First-principles data

Crystal  Symmetry  System  Theory  Result  experimental value
B1 lithium bromide  -  P = 20 GPa  DFT-PBEsol  volume 14 Å³ per atom  LiBr (Fm-3m) at ambient pressure: volume = 20.81 Å³/atom (diffraction)
YMn3Nb3Ge6  P6mm  -0.8% biaxial strain in the (0001) plane  DFT-PBEsol  unit cell dimension a 5.338 Å; length of lattice vector c 8.376 Å; ρ 7.778 g/cc; nearest-neighbor distance averaged over all atoms 2.556 Å; min. Nb–1NN distance 2.669 Å; distance from Nb to its farthest first-shell neighbor 2.783 Å  -
AlGaP₂  P3m1, no. 156  P = 1.5 GPa  DFT-PBE  reciprocal of the direction-averaged inverse hole effective mass 0.324 mₑ  -
Ga4NP2As  Amm2  at 8 GPa  GFN1-xTB (tight binding)  volume 19 Å³ per atom  -
Ga₂NP  P3m1, no. 156  -  DFT (LDA)  volume 15 Å³ per atom  -
ZrHfSr₂O₆  P4/mbm, no. 127  (001) biaxial strain, ε = -1.2%  AM05  theoretical band-gap energy 3.8 eV  -
Sn₂AlKO₆  P4/mmm, no. 123  -  DFT-PBEsol  heat of formation -1.4 eV/atom  -
GaInS₂  P6̄m2, no. 187  -  PBE+D3(BJ)  bulk modulus B_0 32 GPa  -